First-principles data

As measured, GaZr (I41/amd) has a volume of 19.20 Å³/atom (diffraction). We ran DFT (LDA) on GaZr (Pnma, no. 62) and found that its V/N is 18.3 A^3/atom.